Ca3SiO4Cl2 (P21/c): theory against experiment

Volume
- calculated, r2SCAN: 17.2 Å³/atom
- measured: 17.48 Å³/atom (diffraction)
- measured: 17.10 Å³/atom (diffraction)